Computed values

We ran DFT (PBEsol) on rhombohedral Ni-Cu-Al compound NiCuAl2 (space group R3m) and found that its volume is 13.0 Å³/atom.

When orthorhombic HfNi2Si2 (hafnium nickel silicide) (space group Fmmm) is calculated with hybrid DFT (HSE06), the volume is 13.4 Å³/atom.

When TaP (space group I41md) is calculated with r²SCAN+SOC, the volume is 15.7 Å³/atom.

When trigonal HfTaNbC3 (hafnium tantalum niobium carbide) (space group P-3m1) is calculated with BLYP, the volume is 12.1 Å³/atom.

We ran DFT (LDA) on orthorhombic CdSb2 (cadmium antimonide) (space group Pna21) and found that its volume is 34.2 Å³/atom.

When monoclinic Ca-Cu-Sn compound CaCu2Sn2 (space group C2/m) (ε_[001] = -1%, uniaxial) is calculated with hybrid DFT (HSE06), the volume is 21.3 Å³/atom.

We ran DFT (r2SCAN) on Sc2Pd3In2 (space group R-3m) and found that its volume is 19.2 Å³/atom.

When orthorhombic V-Ni compound V4Ni (space group Fmmm) is calculated with PET-OMat-S (machine-learned potential), the volume is 12.9 Å³/atom.

When monoclinic Hf2Zr2Se5Te3 (space group Pm) is calculated with optPBE-vdW, the volume is 28.8 Å³/atom.

When hexagonal Ba-Au compound BaAu2 (space group P6/mmm) is calculated with DFT (r2SCAN), the volume is 28.4 Å³/atom. Experimentally, BaAu2 (P6/mmm) has a volume of 27.44 Å³/atom (diffraction).

We ran DFT (PBEsol) on Be3ZnO4 (space group I-42m) and found that its volume is 8.0 Å³/atom.

We ran r²SCAN+D3(BJ) on RbLiCl2 (space group P4/nmm) and found that its volume is 25.3 Å³/atom.